DFT results

With DFT-PBEsol, we obtain for YMg3Si2 (space group No. 191) a volume of 20.2 Å³ per atom.
As measured, CaMnSi (P4/nmm) has a volume of 20.81 Å³/atom (diffraction). With DFT-PBE, we obtain for CaMnSi (space group No. 129) a volume of 20.0 Å³ per atom.